Simulation summary

Crystal & Symmetry & Case & expt. & Functional & Calculated band-gap energy [eV] \\
\hline
Au & - & (111) in-plane biaxial strain of -1.5% & unstrained Au (Fm-3m): band gap 0 eV (a metal, no gap) & rSCAN & 0.00 \\
lead tin telluride PbSnTe₂ & Amm2, no. 38 & - & - & hybrid DFT (HSE06) & 0.56 \\
ordered EuMg₀.₅Zn₀.₅Al₃ & C222, no. 21 & (100) in-plane biaxial strain of +1.5% & - & hybrid DFT (HSE06) & 0.00 \\
ordered HfTaTe₀.₂₅Se₀.₇₅ & I4mm, no. 107 & - & - & HSE06+D3(BJ) & 0.00 \\
Po1 Se3 & Im-3m, no. 229 & (001) in-plane biaxial strain of +1.5% & - & MS0 & 0.00 \\
ordered KTa₀.₅Nb₀.₅O₃ & Cm, no. 8 & +2% strain along [001], no Poisson relaxation & unstrained KTa0.5Nb0.5O3 (alloy): band gap 3.6 eV & TASK & 2.96 \\
InGe2Te3 & Immm & - & - & DFT-PBEsol & 0.00 \\
S2 Te4 Ti3 & P3m1, no. 156 & - & - & MS-PBEl & 0.00 \\
Ti₈Co₇Ir intermetallic & I4/mmm, no. 139 & at 4 gigapascals & - & DFT (r2SCAN) & 0.00 \\
zirconium tantalum gallium carbide Zr₃TaGa₂C₂ & P-3m1, no. 164 & - & - & DFT-PBEsol & 0.00 \\
AuIn intermetallic & Pnma, no. 62 & uniaxial strain ∥ [100]: +1.2% & unstrained AuIn (phase not stated): band gap 0 eV (a metal, no gap) & hybrid DFT (HSE06) & 0.00 \\
ordered Mg₀.₅Cd₀.₅Te & P-4m2, no. 115 & - & - & MS0 & 1.86 \\
bismuth aluminum oxide BiAlO₃ & R-3c, no. 167 & - & - & hybrid DFT (HSE06) & 3.61 \\
sodium strontium beryllium fluoride Na₂SrBe₂F₈ & R-3m, no. 166 & - & - & hybrid DFT (HSE06) & 9.34 \\
lithium tantalum iodide LiTaI₆ & C2/m, no. 12 & - & - & PBE0 & 2.18 \\
TiS2O6 & P-3m1 & on the lattice of ZrS2O6 & - & DD-RSH-CAM & 3.86 \\
Hg1 K2 Si1 Te4 & I-42m, no. 121 & uniaxial strain ∥ [001]: +0.75% & - & PBE0 & 2.26 \\
211 MAX phase Nb₂AlC & - & - & band gap 0 eV (MAX phase, a metal, no gap) & MS-PBEl & 0.00 \\
ordered Mg₀.₄Zn₀.₆S₀.₄Te₀.₆ & R3m, no. 160 & - & - & evGW@r2SCAN & 2.22 \\
ordered BaAl₀.₅Ga₀.₅SnH & P3m1, no. 156 & - & - & hybrid DFT (HSE06) & 0.97 \\
Ge1 Hg1 Pb2 Te4 & Cmmm, no. 65 & - & - & hybrid DFT (HSE06) & 0.00 \\
Br1 F6 Rb1 & R-3m, no. 166 & at the lattice parameters of CsBrF₆ & - & hybrid DFT (HSE06) & 5.12 \\
Ir5Au & Cmmm & +2% biaxial strain in the (100) plane & - & MGGAC & 0.00 \\
Ti₄Pt₂In₅ intermetallic & P2/m, no. 10 & at the lattice parameters of Hf₄Pt₂In₅ & - & DFT (r2SCAN) & 0.00 \\
silver aluminum titanium selenide AgAlTiSe₄ & I-4, no. 82 & - & - & DFT (r2SCAN) & 1.29 \\
strontium vanadium oxide Sr₃V₂O₈ & R-3m, no. 166 & (0001) in-plane biaxial strain of +1.5% & unstrained Sr3V2O8 (rhombohedral, R-3m): optical gap 3.85 eV (fundamental absorption boundary, optical absorption) & hybrid DFT (HSE06) & 5.35 \\
In4SnSe8 & R3m & - & - & hybrid DFT (HSE06) & 0.41 \\
VCoGe & P4/nmm & - & - & AM05 & 0.00 \\
calcium hydride CaH₂ & Fm-3m, no. 225 & (001) in-plane biaxial strain of -1% & - & DFT (LDA) & 0.00 \\
S1 Sb2 Se2 & P-3m1, no. 164 & - & S1 Sb2 Se2 (alloy, Pnma): band gap 1.25 eV (nanostructure, optical absorption) & hybrid DFT (HSE06) & 0.33 \\
potassium aluminum telluride KAlTe₂ & P4₂/m, no. 84 & - & - & M08-SO & 4.30 \\
CrPtF6 & P-1 & spins alternating (100) planes & - & hybrid DFT (HSE06) & 2.71 \\